SnGeSi2O8 (space group P1), +1.6% strain applied along the [001] axis by HSE06@PBE → computed minimum direct energy gap 4.746 eV
monoclinic InGaO3, (010) in-plane biaxial strain of +1.5% by HSE06@PBE → computed minimum direct energy gap 3.329 eV; vs expt.: unstrained InGaO3 (β-Ga2O3 type, C2/m): band gap = 3.3 eV (approximate)
GaAlB2N4 (space group P-6m2), pressurized to 4 GPa by PBE0@PBE → computed minimum direct energy gap 4.984 eV
BaSrZr2O6 (space group Amm2), +1.5% strain applied along the [010] axis by DFT (PBE) → computed minimum direct energy gap 3.543 eV
BaSeO4 (space group F-43m) by revPBE+D3(BJ) → computed minimum direct energy gap 3.314 eV
Na2TaNbO6 (space group R3) by HSE06 hybrid DFT → computed minimum direct energy gap 4.054 eV
CdI2-type MgI2 (space group P-3m1), -1.2% biaxial strain in the (0001) plane by GW (G0W0@PBE) → computed minimum direct energy gap 5.354 eV
SnSSe, sheet, +1.5% uniaxial strain in its plane, at right angles to a shortest lattice vector, other dimensions held by HSE06@PBE → computed minimum direct energy gap 2.087 eV
WTe2, sheet by HSE06 hybrid DFT → computed minimum direct energy gap 1.728 eV
Ba3ZrSn2O9 (space group P-3m1) by HSE06@PBE → computed minimum direct energy gap 4.395 eV
Mg2AsI (space group R3m) by GW (G0W0@PBE) → computed minimum direct energy gap 1.676 eV
BaNbAsO6 (space group P312) by GW (G0W0@PBE) → computed minimum direct energy gap 3.743 eV
ZrSnCl8 (space group P2) by PBE0 → computed minimum direct energy gap 4.409 eV
B2AlN3 (space group Imm2) by HSE06@PBE → computed minimum direct energy gap 4.716 eV
ScAlO3 (space group R3c) by HSE06 hybrid DFT → computed minimum direct energy gap 6.757 eV
Sr2LaTaO6 (space group Pmm2) by WC → computed minimum direct energy gap 2.606 eV
TaCuS2 (space group P63mc), (0001) in-plane biaxial strain of -3% by r2SCAN meta-GGA (remark: doubtful: the gap is so narrow that the bands may be crossed or inverted) → computed minimum direct energy gap 1.188 eV
HfZrTi2O8 (space group C222) by HSE03 → computed minimum direct energy gap 3.464 eV
B6P3AsSb2 (space group Pm) by revPBE → computed minimum direct energy gap 0.716 eV
YScInN3 (space group Imm2) by r2SCAN meta-GGA → computed minimum direct energy gap 1.984 eV
Ga2AlBAs4 (space group Pm) by DFT-LDA → computed minimum direct energy gap 0.513 eV
BeZnO2 (space group P3m1), -1.5% strain applied along the [1-100] axis by r2SCAN meta-GGA → computed minimum direct energy gap 2.633 eV
Sr2PbTiO6 (space group P4mm) by PBE0 → computed minimum direct energy gap 3.219 eV
Hf8O13 (space group R-3), (10-10) in-plane biaxial strain of +0.8% by DFT (PBEsol) → computed minimum direct energy gap 0.958 eV
8H-ZnS, (10-10) in-plane biaxial strain of -1% by DFT (PBE) → computed minimum direct energy gap 2.062 eV; vs expt.: unstrained ZnS (8H, P63mc): band gap = 3.83 eV
HfZr3O8 (space group P-42m), ε_biax = +2% in the (001) plane, all other strains zero by SCAN → computed minimum direct energy gap 4.419 eV
tetragonal GeO2, (001) in-plane biaxial strain of +3% by PBE+D2 → computed minimum direct energy gap 1.045 eV; vs expt.: unstrained GeO2 (rutile, P42/mnm): band gap = 4.68 eV (10 K, optical absorption)
TiMoSTe3 (space group P3m1) by rev-vdW-DF2 (remark: doubtful: the gap is so narrow that the bands may be crossed or inverted) → computed minimum direct energy gap 0.282 eV
GaAlSb2 (space group P3m1) by DFT (PBE) (remark: doubtful: the gap is so narrow that the bands may be crossed or inverted) → computed minimum direct energy gap 0.066 eV
SnSi7 (space group Pm), with the lattice vectors of GeSi7 by HSE06 hybrid DFT → computed minimum direct energy gap 0.458 eV
tetragonal Zn3P2, (001) in-plane biaxial strain of +1% by DFT (PBEsol) → computed minimum direct energy gap 0.181 eV; vs expt.: unstrained Zn3P2 (tetragonal, P42/nmc): band gap = 1.5 eV (direct)
Cu3TeS3Cl (space group R3m) by HSE06 hybrid DFT → computed minimum direct energy gap 1.968 eV